SrPt2Cu3 (P6/mmm) | HSE06 | ΔH_f -0.40 eV per atom
ordered GaP0.4Sb0.6 (I-4m2) | HSEsol | computed minimum direct band gap 0.805 eV | hole conductivity effective mass (directional harmonic mean) 0.135 m_0 [measured: GaP0.4Sb0.6 (alloy, zinc blende, F-43m): band gap 1.04 eV (film, 300 K, spectroscopic ellipsometry)]
TaNiCuZn (F-43m) | HSE06 | computed energy band gap 0.00 eV
CaGeSe2 (R-3m) | PBEsol (remark: doubtful) | mean electronic dielectric constant ε_∞ 10.77 | n_∞ (orientational average) 3.282
ordered Ba0.25Sr0.75AgP0.5As0.5 (Cm) | PBEsol | bulk elastic modulus 58 GPa
ordered Mg0.75Cd0.25O (Pmmm), +1.5% uniaxial strain along [100] | DD-RSH-CAM | computed minimum direct band gap 5.964 eV
ScTaGa (P4/nmm) | HSE06 (remark: doubtful: it includes the strain energy of another functional's geometry) | ΔH_f -0.47 eV per atom
Li6SbO5I (F-43m) | r²SCAN+D3(BJ)-ATM | CBM effective mass 0.51 m_0